{"compound": "fluorite PbF2", "method": "GGA-PBEsol", "remark": "without LO-TO splitting", "highest optical phonon frequency at Γ [1/cm]": 261, "measured": "highest zone-centre phonon = 257 cm⁻¹ (300 K, Raman scattering)"}